First-principles data

When Ag2PSe4 [#121] is calculated with SevenNet-l3i5 (machine-learned potential) (remark: doubtful: it relaxed to a cell whose proportions differ from the given one's by over 8%), the volume is 29 Å³/atom.
We ran rVV10 on SrAuIn2Ge [#107] (-0.5% [110] uniaxial strain) and found that its volume is 26 Å³/atom.
We ran mBEEF on Sr5N2S2 [#12] and found that its volume is 26 Å³/atom.
We ran OFR2 on SrP [P-6m2] and found that its volume is 28 Å³/atom. Experimentally, SrP (P-62m) has a volume of 28.14 Å³/atom (diffraction).